With PET-OMat-S (machine-learned potential), we obtain for Ta6NiPt3 intermetallic (Amm2) a volume of 16.8 Å³/atom.

With GGA-PBEsol, we obtain for La3Tl3S3TeSe2 (Cm) (+5.4% shear, axes [100] and [010]) a theoretical smallest direct gap of 1.641 eV.

With HISS, we obtain for Ca2RhNiZn intermetallic (Imm2) a density of states within about 0.2 eV of the Fermi level of 0.300 states/eV per atom, a shear modulus (Hill average) of 31.93 GPa, a Young's modulus (Hill average) of 82.75 GPa, a Poisson's ratio (Hill average) of 0.296, a longitudinal speed of sound in a polycrystal of 4.619 km/s and a transverse speed of sound in a polycrystal of 2.487 km/s.

Calculations on Ba2V3O9 (P21) (+0.75% uniaxial strain along [001]) with r²SCAN+D3(BJ)-ATM yield a volume of 14.7 Å³/atom. As measured, unstrained Ba2V3O9 (P21) has a volume of 14.70 Å³/atom (diffraction).

Calculations on Y2AsN (P4/mmm) (under an applied pressure of 5 GPa) with vdW-DF3-opt2 yield a lowest optical phonon at the zone centre (negative if imaginary) of -150.5 cm⁻¹.

With HSE, we obtain for NbWMo3 intermetallic (Cmcm) a density of states within about 0.4 eV of the Fermi level of 0.350 states/eV per atom, a shear modulus (Hill average) of 135.9 GPa, a Young's modulus (Hill average) of 350.5 GPa, a highest zone-centre vibration of the computed cell of 276.7 cm⁻¹, a Poisson's ratio (Hill average) of 0.289 and a longitudinal speed of sound in a polycrystal of 6.233 km/s.

Calculations on AgMg3Zn2 intermetallic (Amm2) with HSE yield a density of states within about 0.2 eV of the Fermi level of 0.212 states/eV per atom.

With PET-OMAD-S (machine-learned potential), we obtain for SnSiGe2 (Pm) (remark: without LO-TO splitting) a highest zone-center phonon of 370 cm-1.

Calculations on Al3As2Sb (P3m1) with B3LYP yield a theoretical band gap of 1.67 eV.

With SevenNet-0 (machine-learned potential), we obtain for YSc3C2Se2 (P3m1) an elastic constant C44 of 63.63 GPa, a Poisson's ratio (Hill average) of 0.265, a longitudinal speed of sound in a polycrystal of 6.297 km/s, a transverse speed of sound in a polycrystal of 3.561 km/s and an elastic Debye temperature of 456.1 K.

Calculations on Co2RuAl3 intermetallic (P4/mmm) with HSE (remark: without LO-TO splitting) yield a highest zone-center phonon of 432 cm-1.

With HISS, we obtain for LaAuS2 (lanthanum gold sulfide) (Pmma) (remark: without LO-TO splitting) a highest zone-center phonon of 355 cm-1.

Calculations on MgCd2S3 (magnesium cadmium sulfide) (P3m1) ((0001)-plane biaxial strain: +1.2%) with HSE06@PBE yield a theoretical smallest direct gap of 2.529 eV.

Calculations on TiAuSi2 (P4/mmm) with r²SCAN yield a theoretical band gap of 0.00 eV.

With DFT-LDA, we obtain for La4Ag3Zn intermetallic (P4/mmm) a density of states within about 0.2 eV of the Fermi level of 1.063 states/eV per atom.

With HSE, we obtain for Cd2HgBe2S5 (cadmium mercury beryllium sulfide) (R3m) a theoretical band gap of 2.01 eV.

Calculations on Ni3Sb (I4/mmm) with HSE yield an elastic Debye temperature of 301.8 K.

Calculations on MnTaGaC (manganese tantalum gallium carbide) (P-3m1) with GGA-PBEsol yield an elastic constant C13 of 124.0 GPa, an elastic constant C33 of 295.5 GPa, an elastic constant C44 of 128.6 GPa, a largest spin moment on one atom of 2.076 μB, a Poisson's ratio (Hill average) of 0.252 and a longitudinal speed of sound in a polycrystal of 5.716 km/s.

Calculations on Mg2STe (P3m1) (under an applied pressure of 2 GPa) with DFT-LDA yield a volume of 26.1 Å³/atom.

With r²SCAN, we obtain for Ag2ZnSiO4 (I-42m) an electron effective mass of 0.33 m_e.

Calculations on Na2ScGaS4 (I-4) with r²SCAN+D3(BJ) (remark: doubtful) yield a hole mass (harmonic mean over directions) of 3.167 m_e.

With r²SCAN, we obtain for TiRuPdPt intermetallic (Pmmm) a resistivity at 300 K of 21.0 μΩ cm.

Calculations on BaCd2AuZn intermetallic (I4mm) with r²SCAN yield a volume of 25.2 Å³/atom.

Calculations on AgHgSc2Au4Si4 (Imm2) with HSE03 yield a theoretical band gap of 0.00 eV.

With GGA-PBEsol, we obtain for MgTe2 (magnesium ditelluride) (Pnnm) a lowest optical phonon at the zone centre (negative if imaginary) of 26.87 cm⁻¹.

Calculations on Ti3S3Se2Te (R3) with HSE06+D3(BJ) yield a formation energy of -1.36 eV/atom.

Calculations on NbReSSe3 (P3m1) with rVV10 yield a formation energy of -0.54 eV/atom.

Calculations on AsSeO (I4/mmm) with r²SCAN yield a density of states within about 0.2 eV of the Fermi level of 0.086 states/eV per atom.

Calculations on Ga3AlP2Sb2 (Amm2) with PET-OMat-S (machine-learned potential) yield a shear modulus (Hill average) of 35.54 GPa, a Young's modulus (Hill average) of 88.38 GPa, a Poisson's ratio (Hill average) of 0.243, a Vickers hardness (empirical estimate) of 5.367 GPa, a longitudinal speed of sound in a polycrystal of 4.849 km/s and a transverse speed of sound in a polycrystal of 2.824 km/s.

With MACE-MPA-0 (machine-learned potential), we obtain for Be2Mg2Se3Te (R3m) (+2% axial strain in the [1-100] direction) an energy relative to the unstrained cell of 1.587 meV/atom and a uniaxial stress, positive in tension of 1.078 GPa.

Calculations on K2HfCl2I4 (C2/m) with r²SCAN yield a volume of 37.7 Å³/atom.

With HSE, we obtain for TaRh2 (Cmcm) (remark: doubtful: it includes the strain energy of another functional's geometry) a formation energy of -0.64 eV/atom.